Rb2HPO4·2H2O (P21/c): theory against experiment

### Volume
| source | value | notes |
|---|---|---|
| r2SCAN meta-GGA | 12.35 Å³/atom | calculated |
| measured | 12.24 Å³/atom | 100 K, diffraction |